formula; symmetry; system; functional; result; observed
InAl₂P₃; No. 25; -1.2% (010) biaxial strain; DFT-PBE; "length of lattice vector a 3.943 Å; unit-cell edge length b 12.09 Å; c 5.579 Å; mass per unit volume 3.268 g/cm³; mean distance to the closest neighbouring atom 2.402 Å; shortest Al nearest-neighbour distance 2.365 Å"; -
InGaSeTe; No. 187; -; PBE+D3(BJ); "length of lattice vector a 4.047 Å; c 16.68 Å; mass per unit volume 5.490 g/cm³; mean distance to the closest neighbouring atom 2.646 Å; shortest Se nearest-neighbour distance 2.561 Å; largest Se–ligand distance in the first coordination shell 2.561 Å"; -
Pt (platinum); No. 225; +1.6% (001) biaxial strain; DFT-PBE; average volume per atom 16 Å³/atom; unstrained Pt (Fm-3m): volume 15.08 Å³/atom (diffraction)
Y3ScSi6N8O6; Cm; -; SevenNet-0 (machine-learned potential); average volume per atom 12 Å³/atom; -
Zn₆S₂Se₃Te; No. 156; -; DFT-PBEsol; "reciprocal of the direction-averaged inverse hole effective mass 0.253 m_0; modulus of rigidity (Hill average) 29.24 GPa; Young's modulus (Voigt–Reuss–Hill average) 76.39 GPa; elastic stiffness c11 107.2 GPa; elastic stiffness c12 48.52 GPa"; -
Co4Ni3Cu; Pmmm; -1.5% uniaxial strain along [010]; PET-OMat-S (machine-learned potential); average volume per atom 11 Å³/atom; -
Ni₄SiGe₃; No. 6; -; DFT (LDA); "length of lattice vector a 5.235 Å; unit-cell edge length b 3.378 Å; c 5.651 Å; mass per unit volume 7.988 g/cm³; mean distance to the closest neighbouring atom 2.289 Å; cell angle beta (conventional cell) 90.03 degrees"; -
Ag₃BO₃ (silver orthoborate); No. 155; -2.4% uniaxial strain parallel to [0001]; DFT-r2SCAN; "length of lattice vector a 10.14 Å; c 3.107 Å; mass per unit volume 6.887 g/cm³; mean distance to the closest neighbouring atom 1.720 Å; shortest B nearest-neighbour distance 1.375 Å; largest B–ligand distance in the first coordination shell 1.375 Å"; unstrained Ag3BO3 (R32): a = 9.873, c = 3.381 Å (single crystal, X-ray diffraction)
CrO (chromium(II) oxide); No. 131; -; SCAN; max. atomic spin moment ms 3.352 Bohr magnetons; -
CoNiAl2; P21; at 3 GPa; MEAM (force field); average volume per atom 12 Å³/atom; -
HfVO₄; No. 18; -; DFT-PBEsol; average volume per atom 11 Å³/atom; -
Fe₃Pt₆Ni₂Ag; No. 12; +2.4% (010) biaxial strain; DFT-PBE; "largest Ni–ligand distance in the first coordination shell 2.862 Å; perpendicular strain ε⊥ along the (010) normal -1.687 %"; -
TiWO₅; No. 31; +1.6% (001) biaxial strain; DFT-PBE; average volume per atom 14 Å³/atom; -
Si7Ge; P-43m; +2.4% biaxial strain in the (001) plane, other dimensions held; GW (G₀W₀@PBE); theoretical smallest direct gap 0.803 eV; -
CsCdCl3; R-3m; -; DFT-PBEsol; "mass per unit volume 3.975 g/cm³; mean distance to the closest neighbouring atom 2.821 Å; length of lattice vector a 7.338 Å; c 28.36 Å; average Cd-site bond length (6 nearest neighbors) 2.615 Å"; CsCdCl3 (P63/mmc): density 3.96 g/cm³ (single crystal, measured density)
Ge₂Ga₂Te₅; No. 8; -; PET-OMat-S (machine-learned potential); ΔEf -0.1 eV per atom; -